Simulation summary

At the rigid-ion Morse (force field) level, Ba2 O6 Sn1 Ti1 (space group P4/mmm) (+1.5% (001) biaxial strain, out-of-plane dimension fixed) shows a ΔE vs. the undeformed cell of 6.518 meV atom⁻¹ and an average in-plane normal stress (+ tensile, − compressive) of 4.978 GPa. At the PBE level, RuIrSi4 (space group P4/mmm) shows an atomic volume of 15.4 Å^3/atom. According to PBE, Al4 As1 P1 Sb2 (space group Pm) has an atomic volume of 25.9 Å^3/atom. At the PET-MAD-S 1.6 (machine-learned potential) level, SnGeSeTe (space group Pmm2) (+0.75% biaxial strain in the (001) plane) (remark: without LO-TO splitting) shows a highest-frequency Γ mode without LO–TO splitting of 168 cm^-1. According to WC, Cs2 Fe1 Ga1 S4 (space group C2) (+3% (001) biaxial strain, out-of-plane dimension fixed) has a net spin moment of 0.00 μB/atom. According to r2SCAN+rVV10, Co1 Cu1 La2 Sb4 (space group P-4m2) (+1.5% equibiaxial strain in (001)) has a calculated band-gap energy of 0.00 eV. At the PET-MAD-S 1.6 (machine-learned potential) level, Ta2 Zr1 (space group I4/mmm) shows an atomic volume of 19.8 Å^3/atom. At the PBE level, Cd4Hg3SeTe6 (space group R3m) shows an atomic volume of 35.7 Å^3/atom. According to PBE, awaruite (Ni3Fe) (+1.2% equibiaxial strain in (001)) has a density of states N(E) averaged over approximately E_F ± 0.2 eV of 0.736 states/eV per atom, an average electron speed at the Fermi level of 3.274 10⁵ m/s, a spin polarization around the Fermi energy of -59.75 % and a maximum site-projected spin moment of 2.874 μB. Measurements on unstrained Ni3Fe (Pm-3m) find an ordered moment of 2.75 μB (for Fe, neutron diffraction). According to PBE, W3MoSe5Te3 (space group Pm) (+5.4% shear strain between [010] and [001]) (remark: doubtful) has a reciprocal of the direction-averaged inverse hole effective mass of 1.038 mₑ. At the PET-OMat-S (machine-learned potential) level, Ni3 Ru3 Ta2 (space group Pmmm) (remark: without LO-TO splitting) shows a highest-frequency Γ mode without LO–TO splitting of 236 cm^-1. According to LDA, As1 P1 Ta2 (space group Imm2) (+2.25% uniaxial strain parallel to [100]) (remark: doubtful) has a density of states N(E) averaged over approximately E_F ± 0.2 eV of 0.142 states/eV per atom. According to PET-OMAD-S (machine-learned potential), Hg1 Pb1 S1 Te1 (space group Pmm2) has an atomic volume of 29.4 Å^3/atom. At the PBE+D3(BJ) level, gallium phosphide shows a Voigt–Reuss–Hill shear modulus of 50.28 GPa, a Young's modulus (Voigt–Reuss–Hill average) of 126.2 GPa, a second-order elastic constant C11 of 132.2 GPa, a second-order elastic constant C12 of 62.94 GPa and a second-order elastic constant C44 of 64.53 GPa. Measurements on GaP (F-43m) find a shear modulus of 56.5 GPa, a Young's modulus of 140 GPa, a C11 of 140.5 GPa (zinc blende, 300 K), a C12 of 62 GPa and a C44 of 71.2 GPa. At the LDA+SOC level, Mo3 Re1 S8 (space group Pm) shows a density of states N(E) averaged over approximately E_F ± 0.4 eV of 0.241 states/eV per atom. At the CHGNet 0.3.0 (machine-learned potential) level, Bi1 Na1 (space group P4/mmm) (under 0.5 GPa pressure) shows a frequency of the lowest Γ-point optical mode (negative values denote imaginary frequencies) of 72.93 cm^-1. At the r2SCAN level, C1 Hf2 N1 (space group R-3m) (+3% equibiaxial strain in (11-20)) shows an atomic volume of 12.5 Å^3/atom. At the PBEsol level, Fe1 Hf1 O6 Sr2 (space group Fm-3m) (+1.6% equibiaxial strain in (001)) shows a density of states N(E) averaged over approximately E_F ± 0.2 eV of 0.376 states/eV per atom, a spin polarization around the Fermi energy of -99.99 % and a maximum site-projected spin moment of 1.665 μB. According to SevenNet-l3i5 (machine-learned potential), Al1 Lu2 O6 Ti1 (space group Fm-3m) (remark: without LO-TO splitting) has a highest-frequency Γ mode without LO–TO splitting of 922 cm^-1. According to PBE, a two-dimensional (2D) nanosheet of Hf1 Se6 V1 Zr1 (both in-plane lattice constants changed by +2%) has a net spin moment of 0.22 μB/atom. According to HSE06@PBE, a two-dimensional (2D) nanosheet of tin disulfide (both in-plane lattice constants changed by +3%) has a calculated minimum direct energy gap of 2.651 eV. At the PBE level, CsCl-type CsF (space group Pm-3m) shows an atomic volume of 23.8 Å^3/atom. As measured, CsF (Fm-3m) has a volume of 27.11 Å³/atom (diffraction). At the PBE+D3 level, a two-dimensional (2D) nanosheet of Cd1 Cl4 Mg1 shows an ionization potential (IP) of 8.14 eV. At the MACE-MPA-0 (machine-learned potential) level, Ge6 Si1 Sn3 (space group R3m) (-1% equibiaxial strain in (0001)) shows an atomic volume of 26.1 Å^3/atom. According to PBEsol+U, neodymium monosulfide (space group Fm-3m) (+2.4% uniaxial strain parallel to [001]) (remark: doubtful: the cell isn't fully relaxed) has an atomic volume of 23.2 Å^3/atom. Experiment gives unstrained NdS (Fm-3m) a volume of 23.03 Å³/atom (diffraction). At the PBE level, palladium monosilicide (space group P63/mmc) shows a B_0 of 147 GPa. According to MACE-MPA-0 (machine-learned potential), K1 La1 Mo1 O4 (space group I4mm) (remark: without LO-TO splitting) has a highest-frequency Γ mode without LO–TO splitting of 546 cm^-1. According to PBE, Ge1 Te4 Y2 (space group I-4m2) has a ΔE_f of -0.96 eV/atom. At the AM05 level, Ge2 Hf1 O8 Zr1 (space group I-4) shows an electron band mass of 0.78 mₑ. At the SevenNet-0 (machine-learned potential) level, Al2 La1 O6 Y1 (space group R32) (-1% equibiaxial strain in (0001)) shows an atomic volume of 10.7 Å^3/atom. According to PET-MAD-S 1.6 (machine-learned potential), Ge5 N8 Sn1 (space group Pm) has a Voigt–Reuss–Hill shear modulus of 68.31 GPa, a Young's modulus (Voigt–Reuss–Hill average) of 179.0 GPa, a Poisson's ratio from the Hill-averaged bulk and shear moduli of 0.310, a Vickers hardness predicted by an empirical model of 10.31 GPa, a polycrystalline longitudinal elastic wave velocity v_l of 6.772 km/s and a shear sound speed (polycrystalline) of 3.552 km/s. At the PBE level, lanthanum vanadite (space group Pm-3m) (remark: doubtful) shows a net spin moment of 0.12 μB/atom.